[PET-OMAD-S+D3(BJ) (machine-learned potential)] Tl2Ga2Se3Te [P3m1] (remark: without LO-TO splitting): ω_max(Γ) = 253 1/cm
[PBEsol] Cd2Sc [P6/mmm], under 3 GPa pressure (remark: without LO-TO splitting): ω_max(Γ) = 182 1/cm
[r2SCAN] wurtzite SiGe, uniaxially strained by -3.6% along [0001], zero transverse strain (remark: without LO-TO splitting): ω_max(Γ) = 435 1/cm; vs measured: Si0.5Ge0.5 (diamond-type random alloy, Fd-3m): highest zone-centre phonon 490 cm⁻¹ (film, 300 K, Raman scattering)
[PBE+D3(BJ)-ATM] AlPO4 [I-4] (remark: without LO-TO splitting): ω_max(Γ) = 1066 1/cm
[LDA] cubic SrF2 [Fm-3m] (remark: without LO-TO splitting): ω_max(Γ) = 303 1/cm; vs measured: highest zone-centre phonon 383 cm⁻¹ (fluorite, 300 K)
[PBE+D3(BJ)] tetragonal BaO2 [I4/mmm] (remark: without LO-TO splitting): ω_max(Γ) = 883 1/cm; vs measured: highest zone-centre phonon 843 cm⁻¹ (powder, Raman)
[MACE-MPA-0 (machine-learned potential)] Ga2La [P6/mmm], fixed LaCu2 cell (remark: without LO-TO splitting): ω_max(Γ) = 248 1/cm
[EAM (force field)] NiCo2Fe [P4/mmm] (remark: without LO-TO splitting): ω_max(Γ) = 310 1/cm